Crystal  Symmetry  Theory  Volume [Å³/atom]  measured
YFe3Co2  P6/mmm  PBE  14  -
V2TaAsO8  Imm2, orthorhombic  r2SCAN  10  -
AuLuPbSe3  Cmcm, orthorhombic  rev-vdW-DF2  27  -
Pd3Si4Br22  P-1, triclinic  r²SCAN+rVV10  33  -
PtPbTe  P213, cubic  r2SCAN  25  -
VHf2BaN5  Immm, orthorhombic  r2SCAN  12  -
P4OS4  P21, monoclinic  r²SCAN+D4  22  -
PrCsTe2  R-3m, rhombohedral  PBE  51  -
Cr2Na3H9  R3, rhombohedral  r2SCAN  11  -
Bi2PdO4  P4/ncc  r²SCAN+rVV10  15  volume = 15.68 Å³/atom (diffraction)
CdSr2Sb2  Cmc21, orthorhombic  HSE06  34  -
K4MgCr2F11  P42/mmc  r²SCAN+U  15  -
Cs3SrCa2Bi3  Cmme  PBE  48  -
pyrite-type RuSe2  -  PBE  18  volume = 17.42 Å³/atom (diffraction)
SnLa2Sb4  P-4m2, tetragonal  r²SCAN+rVV10  32  -
Mg3ZnO3F2  P3m1  r²SCAN+rVV10  10  -